Calculated properties

nitratine (NaNO3) (R-3c) (+0.75% biaxial strain in the (0001) plane) was studied in GGA-PBEsol, where its volume equals 12 Å³/atom. Measurements on unstrained NaNO3 (R-3c) find a volume of 12.28 Å³/atom (diffraction).